- Co4AsP3SeS3 (R3): PBE0-1/3 calculated energy gap 3.07 eV
- AuAgSn4 (P2/m): PBEsol calculated energy gap 0.00 eV
- Ga5Al2SbAs6 (R3m): HSE06 calculated energy gap 0.57 eV
- Mg2TiAl (P4/mmm): AM05 calculated energy gap 0.00 eV
- ordered SrIrZn1.5Cd0.5 (Pm): PBEsol calculated energy gap 0.00 eV
- Pt2Rh (P-3m1): HSE06 calculated energy gap 0.00 eV
- ordered Hg0.25Cd0.75Se0.5Te0.5 (Cmm2): HSE06 calculated energy gap 0.94 eV
- HgGaBr4 (P-1): r2SCAN+D3(BJ) calculated energy gap 2.78 eV
- HfGeS2 (R-3m), keeping the HfSnS2 lattice: PBEsol calculated energy gap 0.00 eV
- LiMgTeI (P3m1): HSE06 calculated energy gap 3.55 eV
- Si4CGe3 (P-4m2): r2SCAN calculated energy gap 0.00 eV
- half-Heusler TaFeSb (F-43m): PBEsol calculated energy gap 0.86 eV [lab value: band gap 0.53 eV (room-temperature FTIR reflectance)]
- LiTlSSe (I2_12_12_1): r2SCAN+D3(BJ)-ATM+SOC calculated energy gap 1.29 eV
- Sr3Sc2O6 (I4/mmm): DD-r2SCANH calculated energy gap 5.16 eV
- YZrGe (P4/nmm): HSE06 calculated energy gap 0.00 eV
- SnGe5S2Te4 (Cm), uniaxial strain ε = +2% along [100]: revM06 calculated energy gap 1.76 eV
- V6Zn2C (I4/mmm): HSE06 calculated energy gap 0.00 eV
- ScAgSSe (Cm): PBE0 calculated energy gap 2.32 eV
- BeZnS2 (I-42d): vdW-DF-cx calculated energy gap 3.11 eV
- Lu2SiO5 (I41/amd): HSE06 calculated energy gap 5.00 eV [lab value: Lu2SiO5 (C2/c): optical gap 6.6 eV (8 K)]
- Zr2PdAl3 (R-3m): r2SCAN calculated energy gap 0.00 eV
- ZrTiN2O (C2/m): r2SCANh calculated energy gap 1.50 eV
- Ir2Ni (P-3m1), +2% uniaxial strain along [11-20]: PBEsol calculated energy gap 0.00 eV
- Cd2Zn4Se3Te3 (P3m1): LDA calculated energy gap 0.00 eV
- Te4Sb3AsI4 (Cm): DSH calculated energy gap 1.27 eV
- ordered Ge0.5Si3.5C (R3m), under 2 GPa pressure: HSE12s calculated energy gap 0.00 eV
- ordered Mg0.2Cd0.2Zn0.6S (R3m), uniaxial strain ε = -1% along [1-100]: PBEsol calculated energy gap 1.60 eV
- AgHg2GaSe4 (I-42m), on the lattice of AgCd2GaSe4: HSE06 calculated energy gap 0.61 eV
- V2Au (C2/m), uniaxial [001] strain of -2.4%, laterally clamped: r2SCAN+SOC calculated energy gap 0.00 eV
- ordered Cs0.5Rb0.5AuF4 (Imm2): HSE06 calculated energy gap 4.87 eV
- MgHf3N4 (Pm-3m): HSE12s calculated energy gap 0.00 eV
- BaSrTeBr2 (P2/m): r2SCAN0 calculated energy gap 4.35 eV